Simulation summary

Compound; Symmetry; Functional; Remark; Result; experiment
tetragonal Be2SeS; P-42c; Boltzmann equation in r2SCAN; -; "ratio of the best direction's lattice thermal conductivity to the worst's at 300 K by the Boltzmann equation in r2SCAN 1.04; lattice thermal conductivity in its worst direction at 300 K by the Boltzmann equation in r2SCAN 51.44 W/(m K); mean width of the phonons, as a share of their frequency, at 300 K by the Boltzmann equation in r2SCAN 0.30 %; mean lattice thermal conductivity in r2SCAN at 300 K 52.7 W/(m K)"; -
tetragonal magnesium cobaltite; P4122; Boltzmann equation in r2SCAN; without scattering by spins; "ratio of the best direction's lattice thermal conductivity to the worst's at 300 K by the Boltzmann equation in r2SCAN 1.05; lattice thermal conductivity in its worst direction at 300 K by the Boltzmann equation in r2SCAN 30.49 W/(m K); mean lattice thermal conductivity at 300 K by the Boltzmann equation in r2SCAN 31.03 W/(m K)"; -
tetragonal Cu2InAlSe4; I-4; Boltzmann equation in r2SCAN; -; "ratio of the best direction's lattice thermal conductivity to the worst's at 300 K by the Boltzmann equation in r2SCAN 1.04; lattice thermal conductivity in its worst direction at 300 K by the Boltzmann equation in r2SCAN 5.07 W/(m K); mean width of the phonons, as a share of their frequency, in r2SCAN at 300 K 2.4 %; mean lattice thermal conductivity at 300 K by the Boltzmann equation in r2SCAN 5.14 W/(m K)"; -
tetragonal CdGa2GeAs4; I-4; Boltzmann equation in r2SCAN+rVV10; without scattering by electrons; "ratio of the best direction's lattice thermal conductivity to the worst's at 300 K by the Boltzmann equation in r2SCAN 1.13; lattice thermal conductivity in its worst direction at 300 K by the Boltzmann equation in r2SCAN 11.08 W/(m K); mean lattice thermal conductivity in r2SCAN with dispersion forces at 300 K 12.1 W/(m K)"; -
orthorhombic ZrWRe2N6; Ama2; Boltzmann equation in r2SCAN; without scattering by electrons; "ratio of the best direction's lattice thermal conductivity to the worst's at 300 K by the Boltzmann equation in r2SCAN 4.08; lattice thermal conductivity in its worst direction at 300 K by the Boltzmann equation in r2SCAN 19.16 W/(m K); mean lattice thermal conductivity in r2SCAN at 300 K 57.0 W/(m K)"; -
monoclinic GaRuO4; P21/c; Boltzmann equation in r2SCAN; without scattering by spins; "ratio of the best direction's lattice thermal conductivity to the worst's at 300 K by the Boltzmann equation in r2SCAN 1.36; lattice thermal conductivity in its worst direction at 300 K by the Boltzmann equation in r2SCAN 14.96 W/(m K); mean lattice thermal conductivity at 300 K by the Boltzmann equation in r2SCAN 17.02 W/(m K)"; -
Gd3GaO6; Cmc21; Boltzmann equation in r2SCAN; without scattering by spins; "ratio of the best direction's lattice thermal conductivity to the worst's at 300 K by the Boltzmann equation in r2SCAN 1.52; lattice thermal conductivity in its worst direction at 300 K by the Boltzmann equation in r2SCAN 4.05 W/(m K); mean lattice thermal conductivity at 300 K by the Boltzmann equation in r2SCAN 5.01 W/(m K)"; thermal conductivity 3.2 W/(m K) (polycrystal, 98% dense, 295 K, laser flash)
orthorhombic MnGeO4; Pmmm; Boltzmann equation in r2SCAN; without scattering by spins; "ratio of the best direction's lattice thermal conductivity to the worst's at 300 K by the Boltzmann equation in r2SCAN 1.86; lattice thermal conductivity in its worst direction at 300 K by the Boltzmann equation in r2SCAN 32.62 W/(m K); mean lattice thermal conductivity at 300 K by the Boltzmann equation in r2SCAN 42.13 W/(m K); mean lattice thermal conductivity in r2SCAN at 300 K in grains of 20 nm 12.4 W/(m K)"; -
orthorhombic Rb3Ba4AgHf2Zr2Nb4O24; Cmm2; Boltzmann equation in r2SCAN; -; "ratio of the best direction's lattice thermal conductivity to the worst's at 300 K by the Boltzmann equation in r2SCAN 1.13; lattice thermal conductivity in its worst direction at 300 K by the Boltzmann equation in r2SCAN 2.66 W/(m K); mean width of the phonons, as a share of their frequency, in r2SCAN at 300 K 3.7 %; mean lattice thermal conductivity in r2SCAN at 300 K 2.78 W/(m K)"; -
orthorhombic Ra2HgSn; Pmma; Boltzmann equation in r2SCAN; "without scattering by electrons; metallic, and in good metals electrons carry most of the heat; the lattice part leaves out scattering by electrons, so may be too high"; "ratio of the best direction's lattice thermal conductivity to the worst's at 300 K by the Boltzmann equation in r2SCAN 2.62; lattice thermal conductivity in its worst direction at 300 K by the Boltzmann equation in r2SCAN 0.22 W/(m K); mean lattice thermal conductivity at 300 K by the Boltzmann equation in r2SCAN 0.43 W/(m K)"; -
triclinic Ce2AuP2O; P-1; Boltzmann equation in r2SCAN; without scattering by spins; "ratio of the best direction's lattice thermal conductivity to the worst's at 300 K by the Boltzmann equation in r2SCAN 2.56; lattice thermal conductivity in its worst direction at 300 K by the Boltzmann equation in r2SCAN 1.71 W/(m K); mean lattice thermal conductivity in r2SCAN at 300 K 2.9 W/(m K)"; -
trigonal AlGeO3; P-31m; Boltzmann equation in r2SCAN; -; "ratio of the best direction's lattice thermal conductivity to the worst's at 300 K by the Boltzmann equation in r2SCAN 1.53; lattice thermal conductivity in its worst direction at 300 K by the Boltzmann equation in r2SCAN 33.17 W/(m K); mean width of the phonons, as a share of their frequency, in r2SCAN at 300 K 0.6 %; mean lattice thermal conductivity at 300 K by the Boltzmann equation in r2SCAN 44.82 W/(m K)"; -